Calculated properties

| Crystal | Symmetry | lab value | Method | Cell volume per atom [Å^3/atom] |
|---|---|---|---|---|
| Rb3NbS2Te2 | Fmm2 | - | PET-OMat-S (machine-learned potential) | 40.5 |
| ZrAg4 | Immm | - | EAM (force field) | 18.3 |
| Pt$_4$Ag$_5$ | I4/mmm | - | r2SCAN meta-GGA | 16.3 |
| Sr$_2$PdAg | P2$_1$/m | - | r2SCAN meta-GGA | 29.3 |
| Y$_3$Au$_2$Al | P4/mmm | - | DFT (PBEsol) | 22.6 |
| CsScTe$_2$ | Cmcm | - | r2SCAN meta-GGA | 36.3 |
| Nb2W2Mo | Fmm2 | - | r2SCAN meta-GGA | 16.6 |
| Ta2Ru5Co | P4/mmm | - | SevenNet-0 (machine-learned potential) | 14.5 |
| Sr4Cd2Bi3Sb | Cm | - | r2SCAN meta-GGA | 35.3 |
| rock salt thulium arsenide | - | volume 23.28 Å³/atom (diffraction) | DFT (PBEsol) | 23.2 |
| MgLaPt2Al2 | P-3m1 | - | MACE-MPA-0 (machine-learned potential) | 20.0 |
| Cd$_4$S$_2$SeTe | Amm2 | - | DFT (PBEsol) | 27.8 |